According to SCAN, tetragonal PbSi4C3Ge2 (space group I-4m2) has an electronic DOS in a window of about ±0.2 eV centered on the Fermi energy of 0.092 states/eV per atom. At the LDA level, a 2D form of Pb2SSe (+2% uniaxial strain along a shortest lattice vector) (remark: doubtful) shows an electron affinity of 3.6 eV. According to PBE+D3(BJ), PtSTe (space group Cm) has an electronic DOS in a window of about ±0.4 eV centered on the Fermi energy of 0.304 states/eV per atom and an energy relative to the P21/m ordering of 17.27 meV atom⁻¹. According to PBEsol, cubic perovskite potassium manganese trifluoride (spins alternating (001) planes) has a max. atomic spin moment ms of 4.113 μ_B and an energy referenced to the solution from a ferromagnetic initial guess of -31.45 meV per Mn atom. Experimentally, KMnF3 (perovskite, Pm-3m) has an ordered moment of 5.1 μB (for Mn, neutron diffraction). According to PBEsol, BaCaHf2O6 (space group Pm) (+0.75% uniaxial strain along [010]) has a lattice parameter a of 4.154 Å, a cell length b of 5.862 Å, a c-axis lattice parameter of 5.804 Å, a density ρ of 7.407 g/cm^3, an average nearest-neighbor distance of 2.147 Å and a shortest center-to-vertex distance in the Ba coordination polyhedron of 2.813 Å. At the PET-OMat-S (machine-learned potential) level, hexagonal DyFePd4 (space group P-6m2) shows a V/N of 18 A^3/atom. According to HSE06@PBE, orthorhombic Ba2CaHf3O9 (space group Amm2) has a calculated minimum vertical band gap of 5.681 eV. According to PBEsol, monoclinic Sc3Ga2AlN6 (space group C2/m) has an enthalpy of formation of -1.3 eV atom⁻¹. According to PBEsol, cubic GaAl3N4 (space group P-43m) has a calculated band-gap energy of 3.3 eV. When Al0.75Ga0.25N (alloy, wurtzite, P63mc) is measured, the band gap is 5.25 eV (film, 300 K, deep-UV photoluminescence). At the PBE level, SiO2 (space group P6222) (-3% biaxial strain in the (0001) plane) shows a ΔE vs. the undeformed cell of 10.73 meV atom⁻¹ and an average in-plane stress (σxx + σyy)/2 (tensile > 0) of -4.084 GPa. According to PBE, ZnSiN2 (space group R-3m) (-3% biaxial strain in the (0001) plane, other dimensions held) has an average nearest-neighbor distance of 1.963 Å, a shortest center-to-vertex distance in the Si coordination polyhedron of 1.888 Å and a longest Si–neighbour distance in the first coordination sphere of 1.888 Å. According to r2SCAN, Bi4O4SeTe (space group C2/m) has a calculated band-gap energy of 0.3 eV. At the PBE level, orthorhombic tungsten triselenide (space group Imma) (remark: doubtful: it includes the strain energy of another functional's geometry) shows an enthalpy of formation of -0.1 eV atom⁻¹. At the PBE level, CoNi2Cu2 (space group R3m) shows an enthalpy of formation of 0.0 eV atom⁻¹. According to RPBE, a 2D form of Bi2As2SeTe2S3 (remark: doubtful) has an electron affinity of 4.8 eV. According to B3LYP, hexagonal MoSSe (space group P-6m2) has a calculated minimum vertical band gap of 1.736 eV. At the PBE+D3(BJ) level, a 2D form of W2Mo2STe7 (+2.25% biaxial strain in its plane) shows an electronic DOS in a window of about ±0.2 eV centered on the Fermi energy of 0.297 states/eV per atom, a ΔE vs. the undeformed cell of 11.06 meV atom⁻¹ and an average in-plane stress (tensile positive) of 4.498 N/m. According to PBE, antiperovskite Ca3PbO (remark: doubtful) has an isotropic shear modulus μ (Hill approximation) of 39.69 GPa, a polycrystalline Young's modulus (Hill) of 94.11 GPa, an elastic tensor component C11 of 89.65 GPa, an elastic tensor component C12 of 30.02 GPa, an elastic tensor component C44 of 48.06 GPa and a Voigt-Reuss-Hill Poisson ratio ν_VRH of 0.186. At the r²SCAN+D3(BJ) level, vacancy-ordered double perovskite Cs2SnCl6 (space group Fm-3m) (remark: doubtful) shows a direction-averaged hole mass mh (harmonic mean) of 1.714 mₑ. According to r2SCAN, orthorhombic GaInZr2N4 (space group Cmmm) (on the lattice of ScInZr2N4) has an electronic DOS in a window of about ±0.2 eV centered on the Fermi energy of 0.247 states/eV per atom. At the MACE-MPA-0 (machine-learned potential) level, Ba3ZrRu2O9 (space group P4/mmm) shows a V/N of 14 A^3/atom. In the lab, Ba3ZrRu2O9 (P63/mmc) shows a volume of 13.76 Å³/atom (diffraction). At the r²SCAN+rVV10 level, orthorhombic Pb3SO6 (space group Cmcm) shows a lattice parameter a of 10.25 Å, a cell length b of 11.63 Å, a c-axis lattice parameter of 5.873 Å, a density ρ of 7.113 g/cm^3 and an average nearest-neighbor distance of 1.877 Å. Experimentally, Pb3SO6 (α, P21/m) has a density of 7.7 g/cm³ (measured density). At the PBE level, ScAlN2 (space group Pmmn) (remark: doubtful: it includes the strain energy of another functional's geometry) shows an enthalpy of formation of -1.5 eV atom⁻¹. At the MACE-MPA-0 (machine-learned potential) level, hexagonal LaAl2P (space group P6_222) (remark: without LO-TO splitting) shows an ω_max(Γ) of 384 cm-1. At the WC level, Sr2GaTaO6 (space group I4/m) shows a calculated band-gap energy of 4.0 eV. According to LDA, orthorhombic Nb2AsP (space group Imm2) (-2.25% biaxial strain in the (001) plane) has a V/N of 16 A^3/atom. According to PET-MAD-S 1.6 (machine-learned potential), orthorhombic Mg2Cd2SeTe3 (space group Amm2) (+1% uniaxial strain along [001]) has a V/N of 33 A^3/atom. According to HSE06, tetragonal Sc4InN5 (space group I4/m) (-1% biaxial strain in the (001) plane) has a calculated minimum vertical band gap of 2.478 eV. At the mBJ level, monoclinic AlB7N8 (space group Cm) (remark: doubtful) shows a direction-averaged hole mass mh (harmonic mean) of 1.143 mₑ. At the r²SCAN+rVV10 level, MoTi2Al (space group Fm-3m) shows an electronic DOS in a window of about ±0.2 eV centered on the Fermi energy of 0.663 states/eV per atom and an average electron speed at the Fermi level of 3.273 10⁵ m/s. According to SCAN, orthorhombic ZrTiSi2 (space group Pmmn) (on the lattice of ZrTiGe2) has an electronic DOS in a window of about ±0.2 eV centered on the Fermi energy of 0.403 states/eV per atom. According to PET-OMat-S (machine-learned potential), orthorhombic RuCoNi2Si8 (space group Cmmm) (+2.25% biaxial strain in the (001) plane, other dimensions held) has a ΔE vs. the undeformed cell of 13.99 meV atom⁻¹ and an average in-plane stress (σxx + σyy)/2 (tensile > 0) of 6.841 GPa.